Calculated properties

[DFT (r2SCAN)] TaPt9Sn2 (P63/mmc): enthalpy of formation = -0.48 eV atom⁻¹
[hybrid DFT (HSE06)] strontium peroxide (I4/mmm): calculated direct gap Eg^dir = 4.68 eV
[hybrid DFT (HSE06)] tetragonal bismuthyl bromide: calculated direct gap Eg^dir = 3.34 eV, bandgap calculated with spin–orbit coupling (SOC) = 2.71 eV [lab value: smallest direct gap = 3.0 eV (293 K, optical absorption), band gap = 2.79 eV (tetragonal layered BiOBr, powder, UV-visible diffuse reflectance)]
[DFT (PBEsol)] CuBe3AlO5 (R3m): average volume per atom = 8.0 A^3/atom
[DFT (r2SCAN)] YBi2Mn3O11 (Pn-3): average volume per atom = 10.9 A^3/atom
[DFT (r2SCAN)] YHf2GaN (Cmcm): enthalpy of formation = -1.01 eV atom⁻¹
[r²SCAN+rVV10] RaBa(O2)2 (C2/m): enthalpy of formation = -2.10 eV atom⁻¹
[a learned potential, on slabs that it relaxed and DFT didn't] KCuTe (P213): average surface energy of the equilibrium crystal shape from slabs relaxed with a machine-learned potential rather than DFT = 0.31 J/m², Wulff area fraction of the main facet family from slabs relaxed with a machine-learning potential but not with DFT = 31 %, flatness of the equilibrium crystal shape from slabs relaxed with a machine-learning potential rather than DFT = 1, elongation of the equilibrium crystal shape from slabs relaxed with a machine-learned potential rather than DFT = 1, Wulff shape sphericity (MLIP-relaxed slabs, no DFT relaxation) = 0.96
[r²SCAN+U] HoMnO3 (Pnma), (100) surface: adsorption energy of H2O at a cation site = -1.89 eV, adsorption energy of CO at a cation site = -0.54 eV, cation-site adsorption energy of CO relative to that of H2O = 1.35 eV
[DFT (r2SCAN)] Y3Sc7O14 (P1): average volume per atom = 11.6 A^3/atom
[a fit to the RPA's screening (on r²SCAN's bands)] CuAlSi2P4 (I-4): reciprocal screening length = 1.27 Å⁻¹
[DFT (r2SCAN)] (0001) CsSc2ThAsTe3 surface (P-3m1): surface energy γ = 0.36 J/m²
[DD-r²SCANH with spin-orbit coupling] Li6Ag4Cd2In7AsSe4S16 (I-4): calculated energy band gap = 1.10 eV
[r²SCAN-L] Pd4CuAg (P-3m1): crystal density = 10.93 g/cc, DOS at EF = 1.21 per eV per atom
[DFT (r2SCAN)] Er2OS2 (Pnma): crystal density = 7.34 g/cc
[DFT (r2SCAN)] GaTiV2N2 (P63/mmc): average volume per atom = 11.0 A^3/atom